DFT results

SnZn2Te2Se2 (space group No. 3), at 6 GPa by PET-MAD-S 1.6 (machine-learned potential) (remark: without LO-TO splitting) → highest-frequency Γ mode without LO–TO splitting 242 cm^-1
HfPbS3Te (space group P3m1), on the lattice of HfSnS3Te by r²SCAN+rVV10 (remark: without LO-TO splitting) → highest-frequency Γ mode without LO–TO splitting 318 cm^-1
Mo3TiSe2Te6 (space group No. 156), -1% uniaxial strain along [1-100] by r²SCAN+rVV10 (remark: without LO-TO splitting) → highest-frequency Γ mode without LO–TO splitting 328 cm^-1
ordered Na0.5Li1.5BeS2 (space group No. 8), at 2 GPa by PET-OMAD-S (machine-learned potential) (remark: without LO-TO splitting) → highest-frequency Γ mode without LO–TO splitting 616 cm^-1
VAl3Fe6Si2 (space group No. 65), +1.6% uniaxial strain along [001] by HSE06 (remark: without LO-TO splitting) → highest-frequency Γ mode without LO–TO splitting 418 cm^-1
CaZn2In (space group Fm-3m) by PBEsol (remark: without LO-TO splitting) → highest-frequency Γ mode without LO–TO splitting 209 cm^-1
ordered In0.6Al0.4Sb (space group No. 44) by PBEsol (remark: without LO-TO splitting) → highest-frequency Γ mode without LO–TO splitting 301 cm^-1
C2F6O3 (space group No. 2), at 1.5 GPa by HSE06+D3(BJ) (remark: without LO-TO splitting) → highest-frequency Γ mode without LO–TO splitting 1332 cm^-1
InZrLiCa (space group No. 216) by HSE06 (remark: without LO-TO splitting) → highest-frequency Γ mode without LO–TO splitting 303 cm^-1
ZnAgAl (space group No. 187) by HSE06 (remark: without LO-TO splitting) → highest-frequency Γ mode without LO–TO splitting 164 cm^-1
NiCu5Pt2 (space group No. 139), +1% biaxial strain in the (100) plane by PBEsol (remark: without LO-TO splitting) → highest-frequency Γ mode without LO–TO splitting 260 cm^-1
magnesium aluminum oxide spinel (space group No. 227), -0.8% biaxial strain in the (111) plane by r²SCAN (remark: without LO-TO splitting) → highest-frequency Γ mode without LO–TO splitting 786 cm^-1; vs observed: unstrained MgAl2O4 (cubic spinel, Fd-3m): highest zone-centre phonon = 768 cm⁻¹ (single crystal, confocal Raman)
RhLiS2 (space group No. 164), +1.5% shear strain between [0001] and [1-100] by PBEsol (remark: without LO-TO splitting) → highest-frequency Γ mode without LO–TO splitting 335 cm^-1
Zn2Pd2MgBa (space group No. 164) by r²SCAN (remark: without LO-TO splitting) → highest-frequency Γ mode without LO–TO splitting 237 cm^-1
Mo2WTa (space group No. 12) by SevenNet-0 (machine-learned potential) (remark: without LO-TO splitting) → highest-frequency Γ mode without LO–TO splitting 190 cm^-1
B2AsSb (space group R3m) by BEEF-vdW (remark: without LO-TO splitting) → highest-frequency Γ mode without LO–TO splitting 661 cm^-1